Calculated properties

SnPtS$_{3}$Se [Pm] was studied in vdW-DF2, where its volume equals 24 Å³/atom. AlBiO$_{3}$ [C2/m] was studied in r²SCAN, where its theoretical band gap equals 3.0 eV. Within MACE-MPA-0 (machine-learned potential), MnNiCu2 [I-4m2] is found to have a volume of 12 Å³/atom. Ti$_{2}$Ni$_{3}$Al [P4/mmm] was studied in HISS, where its lowest optical phonon at the zone centre (negative if imaginary) equals -155.7 cm⁻¹. DyZr2N3 [P-3m1] was studied in PBEsol, where its net moment equals 0.8 μB/atom. Within HSE06, c-Zr$_{3}$N$_{4}$ [I$\bar{4}$3d] (+2% biaxial strain parallel to (001)) (remark: without LO-TO splitting) is found to have a top optical phonon of 684 cm-1. Y$_{4}$Ti$_{4}$SiGe$_{3}$ [I4mm] was studied in PBEsol, where its bulk modulus equals 95 GPa. Within HSE06, AgAlO$_{2}$ [P6$_{3}$/mmc] (under biaxial strain of +2% in the (0001) plane, other dimensions fixed) is found to have a theoretical band gap of 2.8 eV. In the lab, unstrained AgAlO2 (β, cristobalite type) shows a band gap of 2.83 eV. TiNb$_{3}$C$_{2}$P$_{2}$ [P3m1] was studied in r²SCAN, where its resistivity from phonons at 300 K (in the basal plane) equals 18.28 μΩ cm, its resistivity from phonons at 300 K (along c) equals 16.13 μΩ cm, its electron-phonon coupling constant λ equals 0.296 and its electrons' mean free path at 300 K equals 9.938 nm. Pd$_{2}$Ga$_{3}$ [P$\bar{3}$m1] was studied in PBEsol, where its lowest optical phonon at the zone centre (negative if imaginary) equals 100.2 cm⁻¹. Within r2SCAN+rVV10, GeSb2Te4 [R3m] (+1% biaxial strain in the (0001) plane) is found to have a volume of 32 Å³/atom. HfPtGe$_{2}$ [P4/nmm] (same cell size and shape as HfCoGe$_{2}$) was studied in r²SCAN, where its lowest optical phonon at the zone centre (negative if imaginary) equals 76.38 cm⁻¹. Within r²SCAN, SbAlO$_{3}$ [R3m] is found to have a lattice constant a of 5.397 Å, a lattice constant c of 6.789 Å, a density of 5.723 g/cm³, a mean distance to the nearest neighbour of 1.890 Å and a mean distance from Al to its 6 nearest neighbours of 1.944 Å. MgCd$_{2}$ZnTe$_{4}$ [R3m] was studied in PBEsol (remark: doubtful), where its mean electronic relative permittivity equals 8.037 and its long-wavelength refractive index (mean over directions) equals 2.835. Cu$_{3}$Co [R$\bar{3}$m] was studied in LDA, where its density of states within about 0.2 eV of the Fermi level equals 0.812 states/eV per atom, its mean Fermi velocity equals 3.288 10⁵ m/s, its spin polarisation near the Fermi level equals -53.02 % and its largest spin moment on one atom equals 1.362 μB. Sr$_{2}$ZnGa$_{3}$Al$_{4}$ [P$\bar{4}$m2] was studied in vdW-DF-C09, where its volume equals 21 Å³/atom. Au$_{2}$CdGeS$_{3}$Se [Cm] was studied in optPBE-vdW, where its theoretical smallest direct gap equals 0.427 eV. Within PBEsol, MgSc3O [Pmmm] (remark: without LO-TO splitting) is found to have a top optical phonon of 461 cm-1. 3R-TaSe$_{2}$ [R3m] (+3% [1$\bar{1}$00]/[11$\bar{2}$0] shear strain) was studied in r2SCAN+D3(BJ), where its density of states within about 0.2 eV of the Fermi level equals 0.758 states/eV per atom, its mean Fermi velocity equals 2.753 10⁵ m/s, its energy relative to the unstrained cell equals 3.663 meV/atom and its shear stress equals 1.743 GPa. Within r²SCAN, TlSbF$_{6}$ [R$\bar{3}$m] is found to have a lattice constant a of 7.754 Å, a lattice constant c of 7.717 Å, a density of 5.457 g/cm³ and a mean distance to the nearest neighbour of 2.028 Å. Al4SbN3 [Cm] was studied in r²SCAN (remark: doubtful), where its density of states within about 0.4 eV of the Fermi level equals 0.214 states/eV per atom. Within HSE12, Ga$_{3}$P$_{2}$Sb [Cm] (same cell size and shape as Ga$_{3}$As$_{2}$Sb) is found to have a theoretical band gap of 0.6 eV. In the lab, Ga3P2Sb (alloy, F-43m) shows a band gap of 1.65 eV (film). HgBeZn2S2Se2 [P2] (+4.5% shear strain between [001] and [010]) was studied in r²SCAN, where its lowest optical phonon at the zone centre (negative if imaginary) equals 47.72 cm⁻¹. NaAgLi$_{2}$ZrO$_{4}$ [Cm] was studied in PBEsol, where its volume equals 12 Å³/atom.